DFT results

We ran PBE0@PBE on Na2TaNbO6 (R-3) and found that its theoretical band gap is 4.80 eV.

We ran PBE+D3 on the (11-20) surface plane of trigonal In3PAsSb (P3m1) (8.9 Å slab) and found that its CBM depth below vacuum is 3.85 eV.

When P_S in rock-salt BaS (on 1 of 16 sublattice sites) is calculated with PBEsol (remark: doubtful), the cell spin magnetic moment is 0.999 μ_B.

We ran PET-OMat-S (machine-learned potential) on monoclinic CoPdSi2 (P2_1) and found that its lowest ω_opt(Γ) (< 0 if imaginary) is 97.24 1/cm.

We ran LAK on Br_Se (next to 2 Hf and 1 Pt) in monoclinic HfPtS2Se2 (Pm) (on 1 of 8 sublattice sites) (remark: doubtful: it includes the strain energy of another functional's geometry) and found that its substitution energy is -0.38 eV.

When a two-dimensional crystal of monoclinic Pb3SnI8 (P2/m) (2L) is calculated with PBE+D3(BJ), the ionization potential is 5.96 eV.

We ran PBE on the (010) surface of TiNbSi4 (P21/m) (3.6 Å film) and found that its N(E) within ~0.2 eV of EF is 0.611 states/eV per atom.

When a sheet of VCrCl6 (R3) (2 layers) is calculated with rev-vdW-DF2, the maximum atom-resolved spin moment is 2.866 μ_B.

We ran PET-OMat-S (machine-learned potential) on Fe_Co in cubic CoGe (on 1 of 16 sublattice sites) and found that its substitution energy is 0.25 eV.

When a two-dimensional crystal of monoclinic ordered Sn0.5Ge0.5SSe (Pm) (layer count 1) is calculated with PBE+D3(BJ), the mean nearest-neighbor separation is 2.520 Å, the distance between the outermost atomic planes is 3.031 Å, the unit-cell edge length a is 3.625 Å and the b-axis length is 6.283 Å.

We ran PBEsol on Nb_Cr in A15 Cr3Si (8.33% Nb substitution) and found that its N(E) within ~0.4 eV of EF is 0.661 states/eV per atom.

When Cu_Hg in tetragonal ordered Hg0.25Zn0.75S (P-4m2) (+1.2% biaxial strain in the (001) plane (indexed on the ordered cell), 1 in 4) is calculated with PBEsol, the unit-cell edge length a is 3.903 Å, the lattice parameter c is 10.69 Å, the average bond length at the dopant site (4 nearest neighbors) is 2.279 Å and the volume change per atom is -2.016 %.

When NaNO2 (Imm2) is measured, a = 3.665, b = 5.358, c = 5.67 Å (diffraction, on the paper's own axes). When NaNO2 (Imm2) is calculated with r²SCAN, the unit-cell edge length a is 3.463 Å, the b-axis length is 5.381 Å and the lattice parameter c is 5.494 Å.

As measured, bulk Au (phase not stated) has a band gap of 0 eV (a metal, no gap). When the (0001) surface plane of hcp Au (9.6 Å slab) is calculated with LDA, the theoretical band gap is 0.00 eV.

We ran MS2 on trigonal HfZr2CN2 (P3m1) and found that its N(E) within ~0.4 eV of EF is 0.290 states/eV per atom.

When Si_Pt^0 in orthorhombic ZrPtSi (Pnma) (24-atom supercell) is calculated with r²SCAN, the average displacement of first-nearest-neighbor atoms away from the defect site is 0.002 Å and the largest displacement magnitude among host-lattice atoms is 0.227 Å.